Calculated properties

[Boltzmann equation in r²SCAN] löllingite-type As₂Ru: share of the lattice thermal conductivity that is tunnelling between modes at 300 K by the Boltzmann equation in r2SCAN = 0.25 %, ratio of the best direction's lattice thermal conductivity to the worst's at 300 K by the Boltzmann equation in r2SCAN = 1.10, lattice thermal conductivity in its worst direction at 300 K by the Boltzmann equation in r2SCAN = 33.49 W/(m K), mean width of the phonons, as a share of their frequency, at 300 K by the Boltzmann equation in r2SCAN = 0.26 %, mean lattice thermal conductivity in r2SCAN at 300 K = 34.6 W/(m K) [expt.: thermal conductivity 16 W/(m K) (polycrystal, 295 K, laser flash)]
[Boltzmann equation in r²SCAN] InLiO₄Pb in Imma, #74: share of the lattice thermal conductivity that is tunnelling between modes at 300 K by the Boltzmann equation in r2SCAN = 4.45 %, ratio of the best direction's lattice thermal conductivity to the worst's at 300 K by the Boltzmann equation in r2SCAN = 1.10, lattice thermal conductivity in its worst direction at 300 K by the Boltzmann equation in r2SCAN = 7.47 W/(m K), mean width of the phonons, as a share of their frequency, at 300 K by the Boltzmann equation in r2SCAN = 2.92 %, mean lattice thermal conductivity in r2SCAN at 300 K = 7.89 W/(m K)